We ran GGA-PBEsol on Au<sub>3</sub>Mg [Pmmn, no. 59] and found that its atomic volume is 17 Å^3/atom. Measurements on Au3Mg (Cmcm) find a volume of 16.92 Å³/atom (diffraction). We ran r²SCAN on MnP-type IrSi [Pnma] and found that its atomic volume is 14 Å^3/atom. As measured, it has a volume of 13.99 Å³/atom (diffraction). When an ultrathin sheet of SnZnO<sub>3</sub> (two layers, turned 180°, O over a deeper O) is calculated with r²SCAN+D3(BJ) (remark: doubtful), the E<sub>vac</sub> − E<sub>F</sub> is 5.5 eV. When K2ZrTiO6 [Cm] (1 + 1 superlattice) is calculated with HSE (remark: doubtful), the directionally averaged hole effective mass (harmonic mean) is 4.753 m_0.